When LiMoO2 (P-1) is calculated with AMSET without the carriers' screening of phonons (r2SCAN's bands fitted to HSE06's, with spin-orbit coupling), the relative contribution of polar optical phonons to electron scattering in the pure crystal at 900 K is 95 %, the best-to-worst-axis S²σ ratio at 900 K from AMSET, at the electron concentration that maximizes the best-axis S²σ is 107.5, the (S²σ)_max along the best-performing axis (n-type, T = 900 K, AMSET) is 32.3 μW/(cm K²) and the μn from AMSET at 900 K and 10¹⁹ electrons/cm³ is 2 cm²/(V s). We ran DFT (r2SCAN) on rhombohedral MgB2N2 (R-3m) and found that its calculated density is 3.40 g/cm3, its E_compound − E_competing phases is 409 meV per atom and its E_coh per atom is 5.43 eV per atom. When tetragonal CuRe8Ti5 (P4/mmm) is calculated with DFT (r2SCAN), the incompressibility is 252 GPa. In experiments on YOF (R-3m), the band gap is 7.2 eV (powder). When orthorhombic YOF (Pbca) is calculated with hybrid DFT (HSE06), the calculated E_gap is 6.66 eV. When the (10-10) trigonal Ga2Mn6Ba3KAs8 surface (P-3m1) is calculated with DFT (r2SCAN), the surface energy γ is 0.68 J m⁻². When Mn3ScO6 (Ia-3) (gap: own, wavelength: 193, period: 100, width: 30, height: 150) is calculated with r2SCAN, with independent particles, the n (film, λ = 193 nm) is 2.05 and the imaginary refractive index k of the film at 193 nm is 1.19. When the (210) cubic Sc4HO3 surface (Pm-3m) is calculated with DFT (r2SCAN), the surface energy γ is 1.34 J m⁻². We ran DFT (r2SCAN) on tetragonal MoTa (P4/nmm) and found that its G-modulus is 98 GPa and its E-modulus is 259 GPa. We ran DFT (r2SCAN) on trigonal MoB3As5 (P3m1) and found that its volume per atom is 15.4 Å^3/atom. When HfGeO4 (I41/a) (temperature: 300) is calculated with DFT (r2SCAN), the LTC in the direction of easiest heat flow at room temperature from the phonon Boltzmann equation at the r2SCAN level is 13.76 W/m-K, the direction-averaged phonon thermal conductivity of the isotopically pure crystal at room temperature from the Boltzmann transport equation with r2SCAN is 12.51 W/m-K, the four-phonon contribution to the total scattering rate of heat-carrying phonons at room temperature (BTE, r2SCAN) is 2.0 %, the phonon MFP at 50% of cumulative κL at room temperature from the Boltzmann transport equation with r2SCAN is 57.5 nm, the aa component of the lattice thermal conductivity tensor at room temperature (BTE with r2SCAN force constants) is 13.76 W/m-K and the lattice thermal conductivity along the b axis at room temperature (BTE, r2SCAN) is 13.76 W/m-K. When triclinic Os5Sc15C19 (P-1) is calculated with r2SCAN+rVV10, the calculated density is 6.72 g/cm3, the E_compound − E_competing phases is 27 meV per atom, the E_coh per atom is 7.03 eV per atom and the DOS at the Fermi level is 0.23 per eV per atom. We ran optB86b-vdW on orthorhombic Al4GaAg (Cmcm) and found that its volume per atom is 16.7 Å^3/atom.